First-principles data

r²SCAN+D3(BJ) run on In5Bi2Te (indium bismuth telluride) (space group Fmm2, orthorhombic) finished: DOS within ~0.4 eV of E_F = 0.411 states/eV per atom
AM05 run on Hf-Ga-Al compound Hf2Ga2Al (space group Fdd2, orthorhombic) finished: DOS within ~0.4 eV of E_F = 0.492 states/eV per atom
HSE06 run on Hf3GaN (hafnium gallium nitride) (space group Cmcm, orthorhombic), neutral nitrogen self-interstitial (N(i)), supercell of 30 atoms finished: DOS within ~0.4 eV of E_F = 0.347 states/eV per atom
PBEsol run on Mo-Al compound MoAl5 (space group R-3c, rhombohedral), silver atom occupying a molybdenum lattice site (AgMo), 12.5% Ag-doped finished: DOS within ~0.4 eV of E_F = 0.318 states/eV per atom
r²SCAN+SOC run on Ti-Pt-In compound Ti12PtIn3 (space group P4/mmm, tetragonal), neutral titanium vacancy (VTi) (site 4 of 5), supercell of 32 atoms finished: DOS within ~0.4 eV of E_F = 1.303 states/eV per atom
PBEsol run on Sr-Mg-In compound Sr2Mg5In3 (space group P-4m2, tetragonal) (remark: doubtful) finished: DOS within ~0.4 eV of E_F = 0.508 states/eV per atom
PBEsol run on Ni6In2SnSb (space group Pmm2) finished: DOS within ~0.4 eV of E_F = 0.614 states/eV per atom
HSE06 run on HfTiSi (hafnium titanium silicide) (space group Pnma, orthorhombic), neutral titanium self-interstitial (Ti(i)), supercell of 24 atoms finished: DOS within ~0.4 eV of E_F = 0.573 states/eV per atom
PBEsol run on La3Ga4Cl (lanthanum gallium chloride) (space group I4/mcm, tetragonal), aluminum atom occupying a gallium lattice site (AlGa), 1 in every 16 substituted finished: DOS within ~0.4 eV of E_F = 0.418 states/eV per atom
HSE06 run on Ir-Ni compound IrNi2 (space group I4/mmm, tetragonal), platinum atom occupying an iridium lattice site (PtIr), 11.1% Pt-doped finished: DOS within ~0.4 eV of E_F = 0.904 states/eV per atom
r²SCAN run on CaZn4Ge3 (calcium zinc germanide) (space group P4/mmm, tetragonal), neutral oxygen at an interstitial site (O(i)), supercell of 32 atoms (remark: doubtful) finished: DOS within ~0.4 eV of E_F = 0.185 states/eV per atom
r²SCAN run on Ge3Si5C6 (space group P1, triclinic), nitrogen atom occupying a carbon lattice site (NC) (site 6 of 6), 1 in every 12 substituted finished: DOS within ~0.4 eV of E_F = 0.086 states/eV per atom
LDA run on Fe2CoSnN (space group P4/mmm), neutral Co-on-Sn antisite, 30-atom cell finished: DOS within ~0.4 eV of E_F = 0.939 states/eV per atom, DOS spin polarization near E_F = -20.46 %, net spin magnetization integrated over the cell = 24.18 μB, maximum site-projected spin moment = 1.857 μB
optB88-vdW run on Hf7C3 (space group R-3m) finished: DOS within ~0.4 eV of E_F = 0.615 states/eV per atom
HSE06 run on Ti-Ga compound Ti3Ga (space group Pm-3n, cubic), neutral gallium on the titanium site (GaTi), supercell of 32 atoms finished: DOS within ~0.4 eV of E_F = 0.846 states/eV per atom
LDA run on L21 MnCo2Ge finished: DOS within ~0.4 eV of E_F = 0.536 states/eV per atom, DOS spin polarization near E_F = 23.38 %, maximum site-projected spin moment = 2.879 μB [expt.: ordered moment = 3.25 μB (for Mn, XMCD)]